Simulation summary

Calculations on KIO2F2 (Pca21) with r²SCAN yield a modulus of elasticity in shear of 8 GPa and a Young's modulus E of 22 GPa. With r²SCAN+rVV10, we obtain for the (111) FePt₅ surface (Cmmm) a surface formation energy of 2.47 J m⁻². With r²SCAN, we obtain for Sr₃Fe₂O₇ (Cmcm) (remark: the magnetic order is undecided) a maximum local magnetic moment of 3.38 μB, a J_s of 0.62 T, an absolute DOS spin polarization at E_F of 34 % and an E(lowest non-FM order) − E(FM) of -1 meV per magnetic atom. As measured, Sr3Fe2O7 (I4/mmm) has an ordered moment of 3.58 μB (for Fe, give or take 0.11, the in-plane moment of an elliptical helix, smaller along c, at 10 K, by neutron diffraction, on a single crystal). Calculations on Zr₃S (P4₂/n) with r²SCAN yield a net magnetic moment μ of 0.00 μ_B/atom. Calculations on Ag₂MgGeO₄ (I-4) with r²SCAN yield a volumetric mass density of 5.70 g/cc, an energy relative to the most stable decomposition products of 42 meV per atom and an atomization energy per atom of 4.32 eV/atom. Calculations on Ga2S3 (Imm2) with r²SCAN+rVV10 yield a mean atomic volume of 21.4 Å3/atom. Measurements on Ga2S3 (Cc) find a volume of 21.34 Å³/atom (294 K, diffraction). With HSE06, we obtain for MgP2 (Pna21) a theoretical minimum direct band gap of 2.32 eV. With r²SCAN, we obtain for alpha-NaAlO₂ an E_form of -2.79 eV/atom. In the lab, NaAlO2 (Pna21) shows a formation enthalpy of -1135.1 kJ/mol (298 K). Calculations on Ca₃Ag₄Al₇ (C2/m) with r²SCAN yield a volumetric mass density of 4.39 g/cc, an energy relative to the most stable decomposition products of 35 meV per atom, an atomization energy per atom of 3.35 eV/atom and a total density of states (TDOS) at E_F of 0.36 per eV per atom. With r²SCAN, we obtain for Mg₂GaSbN₄ (Pc) an E_form of -0.58 eV/atom. Calculations on NbBeH (Cmcm) (no spin) with r²SCAN yield a mean atomic volume of 9.3 Å3/atom. Calculations on NaNbS6 (Cc) with r²SCAN+rVV10 yield a B_0 of 29 GPa. With r²SCAN+U+rVV10, we obtain for Sr₈Y₄CuW₃O₂₄ (P-1) a mean atomic volume of 13.8 Å3/atom. With derived from the RPA on the spins' coupling (on r²SCAN+U's orbitals), we obtain for NaCa3Fe3AlSi8O24 (P1) (remark: too small to rank the orders) a magnitude of the RPA energy difference between FM and the most stable non-FM spin configuration of 0.4 meV per magnetic atom. With HSE06, we obtain for BaCd₂O₃ (Pmmn) an E_form of -1.56 eV/atom. Calculations on the (001) TiSnSb surface (Fddd) with r²SCAN yield a work function φ of 4.28 eV. Calculations on BaSiSe₃ (C2/m) with r²SCAN+rVV10 yield a mean atomic volume of 28.3 Å3/atom. Calculations on calcite-type ScBO₃ (R-3c) with SCAN yield a theoretical minimum direct band gap of 4.81 eV. With r²SCAN+rVV10, we obtain for Cs₂CuTaSe₄ (Fddd) an E_form of -1.16 eV/atom. Calculations on Y₄Zr₃O₁₂ (P-1) with r²SCAN yield a mean atomic volume of 13.3 Å3/atom. Calculations on (SeOF₃)(PF₆) (Pnma) with r²SCAN+rVV10 yield a net magnetic moment μ of 0.00 μ_B/atom. Calculations on Ti₄MoCo (Amm2) with r²SCAN yield a mean atomic volume of 15.4 Å3/atom. Calculations on Sc₄TaN₅ (Immm) with r²SCAN yield a modulus of elasticity in shear of 184 GPa and a Young's modulus E of 440 GPa. Calculations on Ba8Bi4O17 (Cm) with r²SCAN yield a mean atomic volume of 18.0 Å3/atom. Calculations on hexagonal Li₂O₂ (P6₃/mmc) with r²SCAN yield a mean atomic volume of 8.0 Å3/atom. In the lab, Li2O2 (P63/mmc) shows a volume of 8.37 Å³/atom (diffraction). With r²SCAN, we obtain for HfTa₂AlC₂ (P6₃/mmc) a mean atomic volume of 13.7 Å3/atom. With r²SCAN, we obtain for ZnSc₃N₂ (P6₃/mmc) a B_0 of 125 GPa. With r²SCAN, we obtain for Y₄ZnSe₃ (I4/mmm) a mean atomic volume of 24.3 Å3/atom. With the RPA on the spins' coupling (on r²SCAN+U's orbitals), we obtain for V₂OF₅ (P1) (remark: too small to rank the orders) an E_AFM − E_FM (RPA) of -2 meV per magnetic atom. With r²SCAN, we obtain for Cr₈Rh (I4/mmm) a theoretical VBM–CBM gap of 0.00 eV. Calculations on MgHgTe2 (R3m) with HSE06 yield a theoretical minimum direct band gap of 0.98 eV and a theoretical band gap including spin-orbit coupling of 0.69 eV. Calculations on orthorhombic SiSe2 (Ibam) with r²SCAN+rVV10 yield a modulus of elasticity in shear of 7 GPa and a Young's modulus E of 17 GPa.